{"compound": "Ti₂WPdSi₄", "space_group": "Pm, monoclinic", "method": "r2SCAN meta-GGA", "electronic DOS in a window of about ±0.2 eV centered on the Fermi energy [states/eV per atom]": 0.577}
{"compound": "ordered Sn₀.₅₆₂₅Si₀.₄₃₇₅", "space_group": "Cm, monoclinic", "system": "(001) in-plane biaxial strain of +2.4%", "method": "MACE-MPA-0+D3(BJ) (machine-learned potential)", "strain energy [meV per atom]": 6.794, "mean in-plane stress (negative in compression) [GPa]": 1.622}
{"compound": "ordered InSe₀.₇₅S₀.₂₅", "space_group": "R3m, rhombohedral", "system": "at 2 GPa", "method": "PBE+D3(BJ)", "volumetric strain [%]": -5.563}
{"compound": "Ba2SrSn3O9", "space_group": "P4/mmm", "system": "on the lattice of Ba2SrTi3O9", "method": "r2SCAN meta-GGA", "electron band mass [mₑ]": 0.26}
{"compound": "Sr₂CaMoO₆", "space_group": "I4/m, tetragonal", "method": "DFT (PBE)", "E_form [eV/atom]": -2.80}
{"compound": "ordered Hf₀.₅Zr₀.₅N", "space_group": "P4/mmm, tetragonal", "method": "r2SCAN+rVV10", "mean atomic volume [Å³/atom]": 11.7}
{"compound": "ordered InP₀.₂As₀.₈", "space_group": "I-4, tetragonal", "system": "(001) in-plane biaxial strain of +2%", "method": "SevenNet-0 (machine-learned potential)", "mean atomic volume [Å³/atom]": 29.4}
{"compound": "RbTeSeO₆", "space_group": "Imma, orthorhombic", "method": "DFT (PBE)", "E_form [eV/atom]": -0.94}
{"compound": "GeSi9C2", "space_group": "Cm", "system": "+3% biaxial strain in the (010) plane", "method": "DFT (PBEsol)", "electronic DOS in a window of about ±0.4 eV centered on the Fermi energy [states/eV per atom]": 0.160, "strain energy [meV per atom]": 20.73, "mean in-plane stress (negative in compression) [GPa]": 6.575}
{"compound": "MgCd2SeTe2", "space_group": "P3m1", "method": "DFT (PBEsol)", "calculated energy gap [eV]": 0.83}
{"compound": "SnGeBi2Te5", "space_group": "R3m", "method": "DFT-LDA", "C44 [GPa]": 14.04}
{"compound": "ZnSiN2", "space_group": "R-3m", "system": "-1% biaxial strain in the (0001) plane", "method": "DFT (PBEsol)", "mean atomic volume [Å³/atom]": 8.4}
{"compound": "zinc-blende MnAs", "observed": "MnAs (Pnma): volume 16.73 Å³/atom (diffraction)", "method": "DFT (PBEsol)", "mean atomic volume [Å³/atom]": 20.9}
{"compound": "TiVW₂N₂", "space_group": "C222, orthorhombic", "method": "PET-OMat-S (machine-learned potential)", "E_form [eV/atom]": -0.60}
{"compound": "MoC", "space_group": "P3m1, trigonal", "method": "DFT (PBE)", "remark": "doubtful: the average over energy may be far from the value at the Fermi level itself, and can even change the other way", "electronic DOS in a window of about ±0.4 eV centered on the Fermi energy [states/eV per atom]": 0.433}
{"compound": "ScInO₃", "space_group": "R32, rhombohedral", "system": "at 2 GPa", "method": "DFT (PBEsol)", "calculated minimum direct energy gap [eV]": 3.179}
{"compound": "WVSe4", "space_group": "P-6m2", "system": "-2.25% uniaxial strain along [1-100]", "method": "LAK", "calculated energy gap [eV]": 0.00}
{"compound": "ordered Hf₀.₅Ti₀.₅I₄", "space_group": "P2, monoclinic", "method": "PBE+D3(BJ)", "mean atomic volume [Å³/atom]": 38.1}
{"compound": "ordered Cs₀.₅Na₀.₅F", "space_group": "P4/mmm, tetragonal", "method": "PBE+D3", "bulk modulus K [GPa]": 31}
{"compound": "Ba₃RhMn₂O₉", "space_group": "R3m, rhombohedral", "method": "PET-OMat-S (machine-learned potential)", "remark": "without LO-TO splitting", "highest phonon wavenumber at q = 0 (without LO–TO splitting) [1/cm]": 602}
{"compound": "cubic CaSnO₃", "system": "at 4 GPa", "observed": "CaSnO3 (Pm-3m) at ambient pressure: volume 10.97 Å³/atom (diffraction)", "method": "SCAN", "mean atomic volume [Å³/atom]": 12.7}
{"compound": "ordered Si₀.₅Ge₀.₅", "space_group": "I-4m2, tetragonal", "method": "DFT (PBE)", "electronic DOS in a window of about ±0.2 eV centered on the Fermi energy [states/eV per atom]": 0.363, "average electron speed at the Fermi level [10⁵ m/s]": 13.38}
{"compound": "CaTi₂O₅", "space_group": "Pmmn, orthorhombic", "method": "GFN1-xTB (tight binding)", "remark": "doubtful: it relaxed to a cell whose proportions differ from the given one's by over 8%", "mean atomic volume [Å³/atom]": 9.9}
{"compound": "CoNi₃Al₄", "space_group": "P4/mmm, tetragonal", "system": "at 6 GPa", "method": "DFT (PBEsol)", "mean atomic volume [Å³/atom]": 11.2}
{"compound": "ordered GeSe₀.₇₅Te₀.₂₅", "space_group": "Pm, monoclinic", "method": "GW (G₀W₀@PBE)", "calculated minimum direct energy gap [eV]": 1.109}
{"compound": "LaYSc₂O₆", "space_group": "Pm, monoclinic", "system": "at 4.5 GPa", "method": "SevenNet-l3i5 (machine-learned potential)", "mean atomic volume [Å³/atom]": 13.0}
{"compound": "ordered Cd₀.₅Zn₀.₅Se", "space_group": "P3m1, trigonal", "method": "DFT (PBE)", "hole eff. mass (directional harmonic avg.) [mₑ]": 0.225}
{"compound": "GaAlAsSb", "space_group": "Pm, monoclinic", "method": "DFT (PBEsol)", "mean atomic volume [Å³/atom]": 25.9}
{"compound": "SnS", "system": "nanosheet", "method": "DFT-LDA", "electron affinity χ [eV]": 3.41}
{"compound": "Sc₂Pt₃Si₂", "space_group": "Pbam, orthorhombic", "system": "(010) in-plane biaxial strain of +0.75%", "observed": "Sc2Pt3Si2 (Pbam): a = 6.349, b = 8.68, c = 4.032 Å (298 K, diffraction, on the paper's own axes)", "method": "DFT (PBE)", "a [Å]": 6.463, "unit-cell parameter b [Å]": 8.697, "cell length c [Å]": 4.098, "ρ_calc [g/cc]": 10.54, "average distance from each atom to its closest neighbor [Å]": 2.545, "minimum first-shell coordination distance d_min of Pt [Å]": 2.413}
{"compound": "ScAl₂BN₄", "space_group": "Pm, monoclinic", "method": "HSE06 hybrid DFT", "calculated energy gap [eV]": 4.45}
{"compound": "K3Ag3Bi2", "space_group": "P-6m2", "method": "r2SCAN meta-GGA", "mean atomic volume [Å³/atom]": 31.7}